Calculated properties

HSE06 gives tetragonal Mo$_{2}$Si (space group I4/mcm, #140) (constrained to the Ta$_{2}$Si lattice) a calculated E$_{gap}$ of 0.00 eV.
vdW-DF2 predicts that monoclinic Ga$_{3}$AlSeTe$_{5}$ (space group Cm, #8) has a calculated E$_{gap}$ of 0.34 eV.
DD-RSH-CAM+SOC gives tetragonal Ba$_{2}$OTe (space group P4/nmm, #129) a calculated E$_{gap}$ of 2.96 eV. In experiments on it, the optical gap is 2.93 eV (for light polarised perpendicular to c, at an unstated temperature, by optical absorption, on a thin flake of a single crystal).
CAM-B3LYP gives trigonal BaSrAg$_{2}$P$_{2}$ (space group P$\bar{3}$m1, #164) a calculated E$_{gap}$ of 3.16 eV.
r2SCAN gives tetragonal Sc$_{3}$Pd$_{2}$Ni (space group P4/mmm, #123) (-3% uniaxial deformation along [110], cell otherwise fixed) a calculated E$_{gap}$ of 0.00 eV.
MS2 predicts that orthorhombic CsRbSbF$_{5}$ (space group Amm2, #38) (ε$_{biax}$ = -0.8% in the (100) plane) has a calculated E$_{gap}$ of 5.03 eV.
optB88-vdW predicts that hexagonal CaRh$_{3}$GaGe (space group P$\bar{6}$m2, #187) has a calculated E$_{gap}$ of 0.00 eV.
HISS gives monoclinic PtTe$_{5}$ (space group P2/m, #10) a calculated E$_{gap}$ of 0.00 eV.
MN12-L gives monoclinic LaBiO$_{2}$Se (space group P2$_{1}$/m, #11) a calculated E$_{gap}$ of 2.38 eV.
DD-RSH-CAM gives monoclinic ordered AlP$_{0.6}$As$_{0.4}$ (space group C2, #5) (constrained to the Ga$_{5}$P$_{3}$As$_{2}$ lattice) a calculated E$_{gap}$ of 2.28 eV.
HSE06 gives hexagonal AuZn$_{5}$ (space group P$\bar{6}$2m, #189) (5 GPa) a calculated E$_{gap}$ of 0.00 eV.
HSE06 predicts that AgInS2 (space group C2/m) has a calculated E$_{gap}$ of 1.95 eV. Measurements on AgInS2 (orthorhombic) find a band gap of 1.98 eV (bulk value).
HSE06 predicts that h-boron nitride (space group P6$_{3}$/mmc, #194) ([11$\bar{2}$0]–[0001] shear strain: +2.4%) (remark: doubtful: the step to a band edge, which was taken from another method's bands, may not hold here) has a calculated E$_{gap}$ of 5.54 eV. As measured, unstrained BN (h-BN, P63/mmc) has a band gap of 5.9 eV (approximate).
HSE06+D3 predicts that trigonal LaH$_{2}$I (space group P$\bar{3}$m1, #164) ([11$\bar{2}$0]–[0001] shear strain: +5.4%) has a calculated E$_{gap}$ of 3.00 eV.
HSE06 gives cubic cadmium selenide (space group F$\bar{4}$3m, #216) (ε$_{biax}$ = -3% in the (110) plane) a calculated E$_{gap}$ of 1.41 eV. When unstrained CdSe (sphalerite, F-43m) is measured, the band gap is 1.7 eV (300 K, direct).
LDA gives LaScSe2 (space group P4/mmm) (on the lattice of YScSe2) a calculated E$_{gap}$ of 0.00 eV.